DFT results

Formula	Space group	System	measured	Functional	Remark	Result
ordered AlClI₁.₅Br₀.₅	P1	-	-	MACE-MPA-0+D3(BJ) (machine-learned potential)	-	formation energy -1.26 eV/atom
Ca₃MgO₄	Cmmm	+1.6% [001] uniaxial strain	-	MACE-MPA-0+D3(BJ) (machine-learned potential)	-	energy relative to the unstrained cell 1.873 meV/atom; uniaxial stress, positive in tension 2.920 GPa
ordered Sr₀.₅Ca₁.₅Cu	P4mm	-	-	PBEsol	-	resistivity times mean free path, ρλ (in the basal plane) 14.40 10⁻¹⁶ Ω m²; resistivity times mean free path, ρλ (along c) 15.24 10⁻¹⁶ Ω m²; Poisson's ratio (Hill average) 0.257; longitudinal speed of sound in a polycrystal 3.848 km/s; transverse speed of sound in a polycrystal 2.200 km/s; elastic Debye temperature 238.0 K
ZrSSe	P21/m	+1.5% biaxial strain in the (100) plane	unstrained ZrSSe (alloy, P-3m1): band gap = 1.32 eV (optical absorption)	QSGW	doubtful: the step to a band edge, which was taken from another method's bands, may not hold here	calculated band gap 1.84 eV
LaRh₃Ga₂	P6/mmm	-	-	PBEsol	-	Drude plasma energy (mean over directions) 5.327 eV; Drude plasma energy (in the basal plane) 3.550 eV; Drude plasma energy (along c) 7.740 eV; resistivity times mean free path, ρλ (mean over directions) 10.87 10⁻¹⁶ Ω m²; resistivity times mean free path, ρλ (in the basal plane) 20.73 10⁻¹⁶ Ω m²; resistivity times mean free path, ρλ (along c) 5.573 10⁻¹⁶ Ω m²
NaBrF₂	P6₃/mmc	-1.5% [0001] uniaxial strain	-	AM05	-	mean electronic relative permittivity 2.424; long-wavelength refractive index (mean over directions) 1.557; birefringence (extraordinary less ordinary index) 0.264
ordered In₀.₈Ga₀.₂P₀.₈As₀.₂	I4̄m2	external pressure of 0.5 GPa	-	HSE06	-	change in volume -0.704 %
BaAg₂SiTeS₂Se	Cm	-	-	PBEsol	doubtful: the cell and its end members may not have kept one structure	energy of mixing from BaAg2SiS3Se and BaAg2SiTe3Se in the Cm structure 18.67 meV/atom
ordered ZrWAl₀.₇₅Ga₀.₂₅	Amm2	-	-	r²SCAN	-	density of states within about 0.4 eV of the Fermi level 0.461 states/eV per atom
ZnIr₂Se₄	Fd3̄m	-	-	PBEsol	doubtful	static dielectric constant 16.5
Sc₂GeO₄	R3̄m	-	-	LDA	-	volume 13.7 Å³/atom
ZrNi2B2	I4/mmm	-	-	PBEsol	-	resistivity times mean free path, ρλ (in the basal plane) 12.44 10⁻¹⁶ Ω m²; resistivity times mean free path, ρλ (along c) 6.431 10⁻¹⁶ Ω m²; Poisson's ratio (Hill average) 0.245; longitudinal speed of sound in a polycrystal 7.772 km/s; transverse speed of sound in a polycrystal 4.517 km/s; elastic Debye temperature 689.3 K
ordered Mg₀.₅Zn₀.₅Te	Pmn2₁	-	-	PET-OMat-S (machine-learned potential)	-	mean lattice thermal conductivity at 300 K 8.337 W/(m K); mean lattice thermal conductivity at 300 K with a single isotope of each element 8.572 W/(m K)
Zn4Br7Cl	Fmm2	-	-	rVV10	-	volume 28.2 Å³/atom
Sc₃S₂	R3̄m	[112̄0]–[0001] shear strain: +2.25%	-	r²SCAN	-	density of states within about 0.2 eV of the Fermi level 0.856 states/eV per atom; energy relative to the unstrained cell 1.768 meV/atom; shear stress 1.254 GPa
ordered InSe₀.₇₅S₀.₂₅	R3m	-	-	LDA	-	electron effective mass 0.07 m_e
Mg2Cd2HgTe5	R3m	-	-	PET-OMAD-S (machine-learned potential)	-	lowest optical phonon at the zone centre (negative if imaginary) 13.91 cm⁻¹; mean lattice thermal conductivity at 300 K 1.710 W/(m K); lattice thermal conductivity across the c axis at 300 K 1.987 W/(m K); lattice thermal conductivity along the c axis at 300 K 1.155 W/(m K); mean lattice thermal conductivity at 300 K with a single isotope of each element 1.728 W/(m K)
BaZnGa2Al	I-4m2	-	-	PBEsol	-	bulk modulus 58 GPa
ordered Cd₀.₂₅Hg₀.₇₅S₀.₇₅Te₀.₂₅	Pmn2₁	-	-	r²SCAN	-	formation energy -0.34 eV/atom
ordered In₀.₂₅Al₀.₇₅Sb	Pmm2	-	-	PBEsol	-	lowest optical phonon at the zone centre (negative if imaginary) 43.30 cm⁻¹
Ti₂GeSSe₅	P3m1	-	-	r2SCAN+rVV10	without LO-TO splitting	highest zone-center phonon 364 cm-1
LaScO₃	R3̄	-	LaScO3 (Pnma): band gap = 6.0 eV (onset of optical conductivity)	HSE06	-	calculated smallest direct gap 5.720 eV
YLuPAsO₈	I4̄m2	-	-	PET-OMAD-S (machine-learned potential)	-	elastic constant C44 54.92 GPa; Poisson's ratio (Hill average) 0.308; longitudinal speed of sound in a polycrystal 6.161 km/s; transverse speed of sound in a polycrystal 3.248 km/s; elastic Debye temperature 467.6 K
Ca₂SnTe₃	Immm	-	-	PBEsol	doubtful	hole mass (harmonic mean over directions) 0.299 m_e